When BaPdZn2(11-20) surface (#160) (film 6.6 angstroms in thickness) is calculated with HSE12s, the electron work function is 2.86 eV.
When the (10-10) surface of MoIr3 (P63/mmc) (14.2 Å film) is calculated with PET-MAD-S 1.6 (machine-learned potential), the surface energy is 3.12 J/m².
We ran DFT-PBEsol on a neutral vacancy on the Ta sublattice (site 2 of 2) in Ta3Ti2C5 (#166) (40 atoms/cell) and found that its electronic density of states near the Fermi level (within about 0.4 eV) is 0.246 states/eV per atom.
We ran r2SCAN+D3(BJ)-ATM on the (110) surface of LiBa2RuO6 (Fm-3m) (11.3 Å film) and found that its electronic density of states near the Fermi level (within about 0.2 eV) is 0.397 states/eV per atom, its spin polarization near the Fermi level is 98.42 % and its maximum local spin moment is 0.787 Bohr magnetons.
We ran DFT-PBEsol on Ra2LaOsO6(110) surface (#225) (film 12.2 angstroms in thickness) (remark: not the ground state; doubtful) and found that its surface energy is 1.10 J/m².
We ran DFT-HSE06 on a neutral As-on-P antisite (site 2 of 3) in In8P3As5 (R3m) (48-atom cell, from the pure elements) (remark: doubtful: it includes the strain energy of another functional's geometry) and found that its E_form is -0.13 eV.
We ran r2SCAN0 on a Si-for-O substitution (4-fold site) in fergusonite YNbO4 (1 out of 16) and found that its computed max. energy gap near E_F is 2.676 eV and its computed energy of the lowest unoccupied state relative to the highest occupied state is 2.292 eV. In the lab, undoped YNbO4 (C2/c) shows an optical gap of 4.3 eV (luminescence excitation spectrum).
When Pt3Al (#127) is calculated with TM, the formation energy from the elements is -0.68 eV atom⁻¹. In experiments on it, the formation enthalpy is -280 kJ/mol (quoted from the de Boer 1988 and Pretorius 1991 compilations).
When MgHg3SeTe3 (#25) is calculated with HSEsol, the hole effective mass (harmonic mean over directions) is 0.370 m_e.
We ran DFT-r2SCAN on a Sb-for-Hg substitution in MgHgZn2Te4 (#82) (1 out of 4) and found that its a-axis length is 6.455 angstrom, its unit cell dimension c is 12.31 angstrom, its mean dopant-site bond length (CN = 4) is 3.003 angstrom and its change in cell volume per atom is 1.832 %.
We ran DFT-PBEsol on Mn substituting for Pt in B20 PtAl (P213) (12.5% Mn) and found that its a-axis length is 4.871 angstrom, its mean dopant-site bond length (CN = 7) is 2.660 angstrom and its change in cell volume per atom is 0.138 %.
We ran PBEsol+D3 on CsNa2H2F(010) surface (#71) (film 11.5 angstroms in thickness) (remark: doubtful: it includes the strain energy of another functional's geometry) and found that its surface energy is 0.37 J/m².